{"formula": "LaPtGe2As", "sg": "I4mm", "xc": "HSE06", "bulk modulus [GPa]": 104}
{"formula": "ScZrV2Bi2", "sg": "I4mm", "case": "at the lattice parameters of ScZrV2Sb2", "xc": "HSE12s", "theoretical band gap [eV]": 0.00}
{"formula": "SrMgAg5", "sg": "I-4m2", "xc": "r2SCAN", "lattice constant a [Å]": 7.265, "lattice constant c [Å]": 5.485, "density [g/cm³]": 7.472, "mean distance to the nearest neighbour [Å]": 2.842, "shortest distance from Sr to its first shell of neighbours [Å]": 3.146, "longest distance from Sr to its first shell of neighbours [Å]": 3.389}
{"formula": "CdIn2GeSbAs3", "sg": "Cm", "xc": "PET-OMat-S+D3(BJ) (machine-learned potential)", "formation energy [eV per atom]": -0.05}
{"formula": "Na3Ba2CaP2As", "sg": "Amm2", "case": "at the lattice parameters of Na3Ba2CaP2Sb", "xc": "PBEsol", "remark": "without LO-TO splitting", "highest zone-center phonon frequency [cm⁻¹]": 210}
{"formula": "SeO2", "sg": "Pmc21", "case": "+1% uniaxial strain along [010]", "xc": "HSE06+D3", "volume [Å³ per atom]": 14.9, "experiment": "unstrained SeO2 (P42/mbc): volume = 14.75 Å³/atom (286 K, diffraction)"}
{"formula": "GeTiO4", "sg": "Cmmm", "xc": "PBEsol", "theoretical band gap [eV]": 1.21}
{"formula": "MgScPt", "sg": "I4mm", "xc": "PET-OMat-S (machine-learned potential)", "elastic constant C44 [GPa]": 44.45, "Poisson's ratio (Hill average)": 0.303, "longitudinal speed of sound in a polycrystal [km/s]": 4.020, "transverse speed of sound in a polycrystal [km/s]": 2.137, "elastic Debye temperature [K]": 266.7}